{"compound": "CaZnO2", "space_group": "Cmmm", "method": "DFT-HSE06", "calculated band-gap energy [eV]": 3.27}
{"compound": "hexagonal MoRu", "space_group": "P-6m2", "system": "+1% [11-20] uniaxial strain", "method": "DFT (LDA)", "calculated band-gap energy [eV]": 0.00, "measured": "unstrained Mo0.5Ru0.5 (alloy): band gap = 0 eV (a metal, no gap)"}
{"compound": "low quartz (SiO2)", "system": "+2% [1-100] uniaxial strain", "method": "DFT-HSE06", "calculated band-gap energy [eV]": 7.43, "measured": "unstrained SiO2 (quartz, P3121): band gap = 9.0 eV (approximate)"}
{"compound": "cubic CdF2", "method": "PBEsol+D3(BJ)", "calculated band-gap energy [eV]": 2.96, "measured": "band gap = 8.0 eV (approximate value)"}
{"compound": "hexagonal ZrRuSi", "space_group": "P-62m", "method": "AM05", "calculated band-gap energy [eV]": 0.00, "measured": "band gap = 0 eV (Fe2P type, a metal, no gap)"}
{"compound": "Pb2ZrSnO6", "space_group": "I4/m", "method": "DFT (LDA)", "calculated band-gap energy [eV]": 2.25}
{"compound": "Pb2ZrTiO6", "space_group": "I4mm", "method": "DFT-HSE06", "calculated band-gap energy [eV]": 3.41}
{"compound": "trigonal ordered Ge0.5Si0.5C", "space_group": "P3m1", "system": "biaxial ε∥ = +3.6%, (11-20) plane", "method": "DFT-PBE", "calculated band-gap energy [eV]": 1.93}
{"compound": "orthorhombic FeS2", "system": "-0.8% [001] uniaxial strain", "method": "PBE0", "calculated band-gap energy [eV]": 2.74}
{"compound": "cubic CaSi2", "space_group": "P4332", "method": "DFT-HSE06", "remark": "doubtful: the step to a band edge, which was taken from another method's bands, may not hold here", "calculated band-gap energy [eV]": 0.00, "measured": "CaSi2 (Cc type, tetragonal): band gap = 0 eV (a metal, no gap)"}
{"compound": "hexagonal ordered GaSe0.75S0.25", "space_group": "P-6m2", "method": "HSE06@PBE", "calculated band-gap energy [eV]": 1.50}
{"compound": "orthorhombic Mg3Ti2O7", "space_group": "Cmc21", "method": "PBE0", "calculated band-gap energy [eV]": 5.26}
{"compound": "cubic ordered Sc0.75Al0.25N", "space_group": "P-43m", "method": "DFT-HSE06", "calculated band-gap energy [eV]": 3.76}
{"compound": "GeSnS2Se2", "system": "atomically thin sheet, biaxially strained in plane by +2.4%", "method": "DFT-HSE06", "calculated band-gap energy [eV]": 1.07}
{"compound": "monoclinic Ta2N2PI", "space_group": "Pc", "method": "PBE+D3(BJ)", "calculated band-gap energy [eV]": 0.00}
{"compound": "tetragonal Pb2SnTiO6", "space_group": "P4/mmm", "method": "revPBE", "calculated band-gap energy [eV]": 1.76}
{"compound": "cubic As2Pb2O7", "space_group": "Fd-3m", "method": "SCAN", "calculated band-gap energy [eV]": 0.00}
{"compound": "CuPt-ordered InGaAs2", "space_group": "R3m", "system": "+0.5% biaxial strain in the (0001) plane", "method": "DFT-HSE06", "calculated band-gap energy [eV]": 0.20, "measured": "Ga0.5In0.5As (alloy): band gap = 0.8 eV (polycrystal, 100 K, direct, n = 5e16 to 2.5e18 cm-3, photoconductivity)"}
{"compound": "tetragonal LaNbO4", "space_group": "P-4m2", "method": "DFT-r2SCAN", "calculated band-gap energy [eV]": 1.77, "measured": "LaNbO4 (monoclinic fergusonite, C2/c): band gap = 4.35 eV (powder, UV-vis diffuse reflectance)"}
{"compound": "monoclinic B2NP", "space_group": "C2/m", "method": "HSE06@PBE", "calculated band-gap energy [eV]": 0.84}
{"compound": "AlN", "space_group": "P63/mmc", "system": "at 3 GPa", "method": "SCAN", "calculated band-gap energy [eV]": 2.39, "measured": "AlN (2H, P63mc) at ambient pressure: band gap = 6.2 eV (300 K)"}
{"compound": "tetragonal GeO2", "method": "LDA+U", "calculated band-gap energy [eV]": 1.66, "measured": "band gap = 4.68 eV (rutile, 10 K, optical absorption)"}
{"compound": "tetragonal ordered Ga0.5In0.5N", "space_group": "P-4m2", "system": "under 1.5 GPa", "method": "DFT-HSE06", "calculated band-gap energy [eV]": 1.41, "measured": "Ga0.5In0.5N (alloy, wurtzite, P63mc): band gap = 1.75 eV (film, 295 K, optical absorption)"}
{"compound": "orthorhombic NaAgGeO3", "space_group": "Pmm2", "method": "PBE0@PBE", "calculated band-gap energy [eV]": 2.55}
{"compound": "hexagonal ReMo3S8", "space_group": "P-6m2", "method": "PBE+D3(BJ)", "calculated band-gap energy [eV]": 0.00}
{"compound": "orthorhombic ZrWSi2", "space_group": "Pmmm", "system": "under 9 GPa", "method": "DFT-PBEsol", "calculated band-gap energy [eV]": 0.00}
{"compound": "rhombohedral ZrTaV2N4", "space_group": "R-3m", "method": "DFT-PBE", "calculated band-gap energy [eV]": 0.00}
{"compound": "tetragonal Lu2FeGa8", "space_group": "P4/mmm", "method": "BLYP", "calculated band-gap energy [eV]": 0.00}
{"compound": "γ-InSe", "space_group": "R3m", "method": "r2SCAN+rVV10", "calculated band-gap energy [eV]": 0.67, "measured": "band gap = 1.25 eV (γ, single crystal, 298 K, PL peak energy, exfoliated multilayer flake about 20 nm thick, photoluminescence)"}
{"compound": "α-SnSe", "space_group": "Pnma", "system": "strained +0.75% in shear between [001] and [100]", "method": "rev-vdW-DF2", "calculated band-gap energy [eV]": 0.53, "measured": "unstrained SnSe (orthorhombic (GeS-type, Pnma)): band gap = 0.89 eV (single crystal, 300 K, optical absorption)"}
{"compound": "trigonal Na2SO", "space_group": "P31m", "system": "biaxial ε∥ = -2%, (0001) plane", "method": "PBE0@PBE", "calculated band-gap energy [eV]": 3.09}
{"compound": "Ag5CdSn2", "space_group": "Pmm2", "system": "+2% uniaxial strain along [100]", "method": "DFT-PBEsol", "calculated band-gap energy [eV]": 0.00}